First-principles data

crystal, space group, system, measured, method, remark, result
Cd2ZnS2Se, Imm2, -0.8% biaxial strain in the (010) plane, -, Stillinger-Weber (force field), -, V/N 23.8 Å³ per atom
Mg₃As₂ (magnesium arsenide), No. 224, on the lattice of Mg3P2, -, PBE, -, average nearest-neighbor distance 2.607 Å; average As-site bond length (6 nearest neighbors) 2.607 Å
AlBrPRb, No. 9, +1% biaxial strain in the (100) plane, -, HSE06, -, calculated minimum direct energy gap 2.867 eV
Al₂GaInN₄, No. 111, -1.6% uniaxial strain along [001], -, HSE06@PBE, -, calculated minimum direct energy gap 3.169 eV
NiSi₄Ti, No. 166, -4.5% uniaxial strain along [1-100], -, PBEsol, -, c-axis lattice parameter 22.76 Å; ρ 4.265 g/cm3; average nearest-neighbor distance 2.345 Å; shortest Ni–neighbor distance in the first coordination shell 2.295 Å; longest Ni bond length in the first coordination shell 2.338 Å; mean transverse normal strain 1.464 %
B₆CoFe₂Ni₃, No. 38, -1.5% biaxial strain in the (010) plane, -, PBEsol, -, calculated VBM–CBM gap 0.00 eV
GaIMnSe₂, No. 10, on the lattice of MnGaSe2Br, -, PBE, -, calculated VBM–CBM gap 0.00 eV
rutile-type zirconium dioxide, -, -, ZrO2 (P21/c): band gap 5.5 eV, GW (G0W0@LDA), -, calculated VBM–CBM gap 5.20 eV
SiTa, I-4m2, -, -, PBE, -, ρ 10.25 g/cm3; average nearest-neighbor distance 2.542 Å; a-axis lattice constant 4.880 Å; c-axis lattice parameter 2.843 Å; average Ta-site bond length (6 nearest neighbors) 2.642 Å
NbSc₂Se₆Ta, No. 146, +2% biaxial strain in the (0001) plane, -, SevenNet-0 (machine-learned potential), -, total energy per atom referenced to zero strain 5.552 meV/atom; average in-plane stress (tensile positive) 1.899 GPa
γ-silicon nitride, No. 227, -, "shear modulus 247.5 GPa (cubic spinel (gamma), ceramic, Brillouin scattering), Young's modulus 583.8 GPa (cubic spinel (gamma), ceramic, Brillouin scattering)", PBEsol, -, GH 254.7 GPa; VRH-averaged elastic modulus E 599.3 GPa; elastic stiffness coefficient c11 537.3 GPa; elastic stiffness coefficient c12 194.3 GPa; elastic stiffness coefficient c44 332.1 GPa
FeSe (iron(II) selenide), -, free-standing 2D crystal, -, MACE-MPA-0 (machine-learned potential), -, lowest optical phonon frequency at Γ (imaginary shown as negative) 106.2 1/cm
Ge₃N₈SiSn₂, No. 8, "+2.4% uniaxial strain along [001], other dimensions held", -, HSE06@PBE, -, calculated minimum direct energy gap 1.967 eV
TaV₂W, No. 225, -, -, PBEsol, -, ρ 13.19 g/cm3; average nearest-neighbor distance 2.672 Å; a-axis lattice constant 6.171 Å; average Ta-site bond length (8 nearest neighbors) 2.672 Å
CdSTe₃Zn₃, No. 6, +1% biaxial strain in the (001) plane, -, HSE06@PBE, -, calculated VBM–CBM gap 1.51 eV
B₂FeNi, No. 119, -4.5% biaxial strain in the (110) plane, -, PBEsol, -, εzz (z normal to the (110) plane) 3.946 %
AuBiCs₂I₆, No. 123, -, -, revPBE, doubtful: it includes the strain energy of another functional's geometry, E_form -0.76 eV/atom
SeSnTe, No. 186, -, -, PBE+D3(BJ), -, D(E) averaged from about 0.2 eV below to about 0.2 eV above EF 0.585 states/eV per atom
Ge₄Ni₂PdRu, No. 6, -2.25% biaxial strain in the (001) plane, -, PBEsol, -, longest Ni bond length in the first coordination shell 2.635 Å; εzz (z normal to the (001) plane) 2.579 %
AlInN₃Sc, No. 107, -, -, PET-MAD-S 1.6+D3(BJ) (machine-learned potential), -, E_form -1.14 eV/atom
hcp La, P63/mmc, -, -, PET-OMat-S (machine-learned potential), without LO-TO splitting, ω_max(Γ) 40 1/cm
HfZr2NbO8, Cm, -, -, SevenNet-0 (machine-learned potential), -, lowest optical phonon frequency at Γ (imaginary shown as negative) 48.60 1/cm
In2Al2PAs3, Cm, "-2.4% uniaxial strain along [010], other dimensions held", -, PET-OMAD-S (machine-learned potential), -, "total energy per atom referenced to zero strain 5.023 meV/atom; uniaxial stress (+ tensile, − compressive) -2.771 GPa"
Sn2ZrTiO6, P4/mmm, -, -, LDA+U, -, hole eff. mass (directional harmonic avg.) 0.350 m_e
tetragonal yttrium dicarbide, -, -, "band gap 0 eV (a metal, no gap)", revPBE, -, calculated VBM–CBM gap 0.00 eV
NSbSiSn, No. 156, -, -, r2SCAN, -, D(E) averaged from about 0.2 eV below to about 0.2 eV above EF 0.096 states/eV per atom
Al₈Ni₂PtRu, No. 5, +3.38% shear strain between [010] and [100], -, PET-OMAD-S (machine-learned potential), -, total energy per atom referenced to zero strain 2.803 meV/atom; shear stress 1.760 GPa
bcc chromium, -, -, "longitudinal speed of sound 6.612 km/s (298 K, quasi-isotropic), transverse speed of sound 4.03 km/s (polycrystal, 293 K), Debye temperature 630 K (compiled low-temperature limit)", MEAM (force field), -, isotropic aggregate VP 7.033 km/s; polycrystalline transverse sound velocity 4.149 km/s; elastic Debye temperature θD 598.5 K
CuF₆Sn, No. 148, +1% uniaxial strain along [0001], -, PBEsol, -, "D(E) averaged from about 0.2 eV below to about 0.2 eV above EF 0.512 states/eV per atom; spin polarisation near the Fermi level -100 %; largest atomic spin magnetic moment 0.768 μ_B; total energy per atom referenced to zero strain 0.338 meV/atom; uniaxial stress (+ tensile, − compressive) 0.505 GPa"
Mo₃NbW₂, No. 35, -3% biaxial strain in the (010) plane, -, PET-MAD-S 1.6 (machine-learned potential), -, V/N 15.6 Å³ per atom
CdHgSe₄Zn₂, No. 156, "+2% biaxial strain in the (11-20) plane, other dimensions held", -, PBE, -, calculated VBM–CBM gap 0.00 eV
CuSn3O4, Pmm2, -, -, r²SCAN+D3(BJ), -, E_form -1.15 eV/atom